Computed values

- rhombohedral K2ClBr (R-3m), ε_biax = +0.5% in the (0001) plane: HSE06@PBE calculated min. direct gap 5.710 eV
- monoclinic ZrHfO4 (Pc): PBE0@PBE calculated min. direct gap 6.967 eV
- GaInSSe, nanosheet: PBEsol calculated min. direct gap 1.947 eV
- orthorhombic ZnHgPI (Pmm2), (001) in-plane biaxial strain of +2%, no out-of-plane cell relaxation: HSE06@PBE calculated min. direct gap 1.996 eV
- trigonal Se (P3_121), ε_biax = +2% in the (0001) plane: HSE06 calculated min. direct gap 1.434 eV; vs measured: unstrained Se (P3221): smallest direct gap = 1.95 eV (at an unstated temperature)
- monoclinic NiPS3 (C2/m), ε_biax = +0.5% in the (001) plane: SCAN calculated min. direct gap 1.841 eV; vs measured: unstrained NiPS3 (monoclinic, C2/m): band gap = 1.6 eV (approximate)
- orthorhombic CsO3Cl (Pmn2_1): MS2 calculated min. direct gap 5.845 eV
- ScTaO4 (I-4m2): r2SCAN calculated min. direct gap 3.500 eV
- hexagonal AlScY2O6 (P-6m2), ε_biax = +1% in the (0001) plane: LDA calculated min. direct gap 3.102 eV
- rhombohedral Ge2ZrTiO6 (R3m): HSE06 calculated min. direct gap 3.785 eV
- InBiSe3, nanosheet: HSE06+D4 calculated min. direct gap 2.122 eV
- ScYAl2N4 (P4/mmm), on the lattice of ScInAl2N4: HSEsol calculated min. direct gap 1.393 eV
- monoclinic GeSiO4 (Pc), (001) in-plane biaxial strain of +3%, no out-of-plane cell relaxation: PBE0@PBE calculated min. direct gap 7.436 eV
- CdZn3Te4 (Cm), at 12 GPa: PBE (remark: doubtful) calculated min. direct gap 0.976 eV
- orthorhombic MoWO6 (Imma), ε_biax = +1.5% in the (001) plane: HSE06@PBE calculated min. direct gap 1.777 eV
- cubic Mg3As2 (Pn-3m): PBE calculated min. direct gap 0.588 eV; vs measured: Mg3As2 (cubic, Ia-3): band gap = 2.6 eV